DFT results

Calculations on SrNiCu2 in R3m with LDA yield an average volume per atom of 17.8 Å³/atom. Calculations on BaZn2Al in R-3m with PET-MAD-S 1.6 (machine-learned potential) yield a Voigt–Reuss–Hill shear modulus of 23.81 GPa, an aggregate Young's modulus Y (VRH) of 60.49 GPa, an elastic tensor component C11 of 89.49 GPa, an elastic tensor component C12 of 29.12 GPa, an elastic tensor component C13 of 23.51 GPa and an elastic tensor component C33 of 68.19 GPa. Calculations on SrCaO4 in C2 (under biaxial strain of -1.5% in the (001) plane) with PBEsol yield a lowest optical-branch frequency at the BZ center (negative for an imaginary mode) of 130.6 1/cm, an average κL at room temperature of 5.604 W m-1 K-1 and a lattice thermal conductivity (κxx + κyy + κzz)/3 at room temperature with one isotope per element of 5.624 W m-1 K-1. Calculations on magnesium molybdate in C2/c with HSE06 yield a D_calc of 4.433 g/cc, a mean nearest-neighbour (NN) spacing of 1.828 Å, a unit-cell parameter a of 10.74 Å, a b lattice parameter of 5.841 Å, a cell length c of 4.798 Å and an angle β between the conventional lattice vectors a and c of 113.5 degrees. With HSE06, we obtain for Ta2WMo in P4mm a density of states N(E) averaged over approximately EF ± 0.2 eV of 0.501 states/eV per atom and a mean Fermi velocity ⟨vF⟩ of 7.932 10⁵ m/s. With HSE06, we obtain for Co2AlGe2 in P-3m1 (under biaxial strain of +1% in the (0001) plane) a computed band gap Eg of 0.00 eV. In the lab, GeS2 (I-42d) shows a volume of 22.88 Å³/atom (diffraction). With HSE06, we obtain for germanium(IV) sulfide in P4_12_12 an average volume per atom of 24.4 Å³/atom. Calculations on K4H3F in I4/mmm (at p = 6 GPa) with HISS yield a computed direct gap Eg,dir of 5.395 eV. With r2SCAN0, we obtain for Ag4TiGeS6 in P1 a computed band gap Eg of 2.87 eV. Calculations on HfZr2TiN4 in Cmmm with r²SCAN yield an E_form of -1.89 eV/atom. With PBEsol, we obtain for HfZrMoPt in P4mm a density of states N(E) averaged over approximately EF ± 0.2 eV of 0.675 states/eV per atom, a mean Fermi velocity ⟨vF⟩ of 3.822 10⁵ m/s, a Voigt–Reuss–Hill shear modulus of 64.40 GPa, an aggregate Young's modulus Y (VRH) of 172.9 GPa, an elastic tensor component C11 of 279.7 GPa and an elastic tensor component C12 of 150.2 GPa. With r2SCAN0, we obtain for Ca3Ga2As4 in C2/c (in the unit cell of Ca3Ga2P4) a computed band gap Eg of 2.14 eV.